Compound & Space group & System & Theory & Remark & Cell volume per atom [Å3/atom] & experimental value \\
\hline
MgMn7O12 & R-3 & - & PBE+U & - & 10.4 & - \\
Sr$_{2}$TiMnO$_{6}$ & Fm-3m, #225 & - & PBEsol & not the ground state & 11.2 & - \\
SnMgO$_{2}$ & P4mm, #99 & - & LDA & - & 17.0 & - \\
B1-MoN & Fm-3m, #225 & - & r2SCAN & - & 10.1 & MoN (P63mc): volume 10.01 Å³/atom (diffraction) \\
ordered In$_{0.25}$Ga$_{0.75}$S & P3m1, #156 & - & SevenNet-0+D3(BJ) (machine-learned potential) & - & 22.6 & - \\
cubic perovskite CaTiO$_{3}$ & - & relaxed from Cmmm & r2SCAN & - & 11.5 & CaTiO3 (Pnma): volume 11.18 Å³/atom (diffraction) \\
Nb$_{3}$WS$_{8}$ & Imm2, #44 & - & PBE+D3(BJ) & - & 18.4 & - \\
BaSrTi$_{2}$O$_{6}$ & Pm, #6 & uniaxial [010] strain of +0.75% & PET-OMAD-S (machine-learned potential) & - & 12.3 & - \\
CdHfO$_{3}$ & C2/m, #12 & - & PBEsol & - & 13.9 & - \\
CdSn$_{2}$ZnO$_{4}$ & Imm2, #44 & P = 1.5 GPa & r²SCAN+D3(BJ) & - & 15.8 & - \\
ScP & F-43m & - & PET-MAD-S 1.6+D3(BJ) (machine-learned potential) & - & 25.6 & ScP (Fm-3m): volume 18.74 Å³/atom (diffraction) \\
Ge$_{2}$Ga$_{2}$Te$_{5}$ & P-3m1, #164 & (0001)-plane biaxial strain: +2.4% & rev-vdW-DF2 & - & 27.5 & - \\
Mg$_{5}$Hg$_{2}$O$_{7}$ & R-3m, #166 & - & MACE-MPA-0 (machine-learned potential) & - & 11.1 & - \\
zincblende GaAs & F-43m, #216 & - & PBEsol & - & 22.7 & volume 22.59 Å³/atom (diffraction) \\
ZnGeN2 & P3m1 & - & PBEsol & - & 11.5 & ZnGeN2 (Pna21): volume 11.40 Å³/atom (diffraction) \\
MnP-type PtGe & Pnma & +1% uniaxial strain along [010] & PBE & - & 16.9 & unstrained PtGe (Pnma): volume 16.14 Å³/atom (diffraction) \\